DFT results

Within DFT (LDA), Au2P3TeI2 in Pm (remark: doubtful: it includes the strain energy of another functional's geometry) is found to have an energy of formation of 0.03 eV/atom. Sc3Y2N5 in I4/mmm was studied in PET-OMat-S (machine-learned potential), where its energy of formation equals -1.84 eV/atom. Within r²SCAN+rVV10, the Na2LiN3O6(010) surface in Imm2 (thickness t = 15.4 Å) is found to have an electron affinity of 2.78 eV. alpha-tantalum hemicarbide in P-3m1 was studied in DFT (PBE), where its density of states within about 0.2 eV of the Fermi level equals 0.230 states/eV per atom and its mean Fermi velocity equals 4.624 10⁵ m/s. the MgZnO2(110) surface in P4/mmm (thickness t = 10.6 Å) was studied in PBE+D3 (remark: doubtful: it includes the strain energy of another functional's geometry), where its surface energy equals 1.17 J/m2. MnFe2Ni in P4/mmm was studied in DFT (LDA) (remark: doubtful), where its volume equals 10.0 Å³/atom. Within revPBE+D3(BJ), C incorporated on the As sublattice (4-fold site) in RbCd4As3 in R-3m (with 16.7% carbon) (remark: doubtful) is found to have a density of states within about 0.4 eV of the Fermi level of 0.209 states/eV per atom. Within DFT (PBE), the Al2Cu(0001) surface in P-3m1 (thickness t = 12.4 Å) is found to have a work function of 4.26 eV. Within DFT (LDA), the (001) surface of PbI2 in P42/mnm (4.7 Å film) is found to have an electron affinity of 3.84 eV. Within DFT (PBEsol), the CuTiO2(11-20) surface in R-3m (thickness t = 8.7 Å) is found to have a mean distance to the nearest neighbour of 1.886 Å, a distance between the film's outermost nuclei of 7.181 Å and a shortest distance between two atoms of 1.821 Å. Within DFT (PBEsol), the neutral Co vacancy (site 1 of 2) in FeCo2Ni in I-4m2 (periodic cell with 32 atoms) is found to have a mean outward shift of the defect site's first shell of neighbours of -0.020 Å and a largest shift of a host atom of 0.048 Å. In experiments on GaAl3O6 (alloy, R-3c), the band gap is 7.88 eV (film, XPS energy-loss onset). Within r²SCAN0, GaAl3O6 in R3 is found to have a calculated widest gap near the Fermi level of 7.641 eV and a calculated gap between filled and empty levels of 7.641 eV. The neutral Nb vacancy in a sheet of NbS2 (niobium disulfide) (periodic cell with 36 atoms) was studied in DFT (PBE), where its density of states within about 0.4 eV of the Fermi level equals 0.300 states/eV per atom. Sb incorporated on the Pb sublattice in SiPb in P63mc (on 1 of 18 sublattice sites) was studied in DFT (PBE), where its lattice constant a equals 4.426 Å, its lattice constant c equals 7.271 Å, its mean distance from the doped site to its 4 nearest neighbours equals 2.676 Å and its change in volume per atom equals -0.174 %. Al incorporated on the Ga sublattice in In2GaSbAs2 in P3m1 (on 1 of 4 sublattice sites) was studied in AM05+U, where its calculated gap between filled and empty levels equals 0.000 eV. Within DFT (r2SCAN), a neutral S antisite on the Se site in a sheet of HfSSe (36-atom simulation cell, with respect to the elemental phases) is found to have a defect formation energy of -0.42 eV.